Compound  Space group  System  Theory  Remark  Result  measured
Ag5FBr4  No. 139  -  GGA-PBEsol  without LO-TO splitting  highest Γ-point phonon frequency 231 cm⁻¹  -
TiSnSSe3  -  ultrathin sheet  DFT-LDA  without LO-TO splitting  highest Γ-point phonon frequency 358 cm⁻¹  -
BaSrZr2O6  No. 123  sheared by +3.6% between the [100] and [001] axes  HSE06@PBE  -  calculated Eg (direct) 5.026 eV  -
Hf3SnO8  Pmm2  -  MACE-MPA-0 (machine-learned potential)  -  volume 11.4 Å^3/atom  -
2H-Si  -  uniaxially strained by +2.4% along [0001]  rSCAN  -  directional harmonic mean hole mass ⟨1/mh*⟩⁻¹ 0.260 mₑ; E(ε) − E(0) 7.552 meV atom⁻¹; σ_uniaxial (tensile > 0) 4.968 GPa  unstrained Si (diamond, Fd-3m): hole mass = 0.5 m_e (298 K)
LaYAl2O6  No. 44  -  HSE06@PBE  -  calculated Eg (direct) 6.085 eV  -
Co3Cu  No. 187  -  EAM (force field)  -  lowest optical-branch frequency at the BZ center (negative for an imaginary mode) 88.38 cm⁻¹  -
columbite-type SnO2  -  -  GGA-PBEsol  -  incompressibility 183 GPa  bulk modulus = 208 GPa (powder, X-ray diffraction in a diamond anvil cell)
GaAlPSb  No. 160  (0001) biaxial strain, ε = +1%  GGA-PBE  -  lattice strain perpendicular to the (0001) planes -0.444 %  -
TiV  No. 221  -  PET-MAD-S 1.6 (machine-learned potential)  -  total energy with respect to the P-6m2 structure -54.78 meV atom⁻¹  -
Ta2Re2SeTe7  No. 156  1.5 GPa  r²SCAN  -  density of states within about 0.4 eV of the Fermi energy 0.661 states/eV per atom  -
Pt3CoNi8  No. 47  -  GGA-PBEsol  -  density of states within about 0.4 eV of the Fermi energy 1.435 states/eV per atom; spin polarization ratio near the Fermi energy -53.25 %; max. atomic spin moment ms 1.804 Bohr magnetons  -
SrPbTi2O6  No. 123  -  GGA-PBE  -  calculated VBM–CBM gap 1.86 eV  Pb0.5Sr0.5TiO3 (alloy): optical gap = 3.55 eV (film)
NaBiTi2O6  No. 99  -  DFT-LDA  doubtful  average electron effective mass 0.78 mₑ  -
BiAl3O6  No. 6  -  rSCAN  -  average electron effective mass 0.79 mₑ  -
C15 MgZn2  -  -  PW91  -  volume 16.1 Å^3/atom  MgZn2 (P63/mmc): volume = 16.23 Å³/atom (diffraction)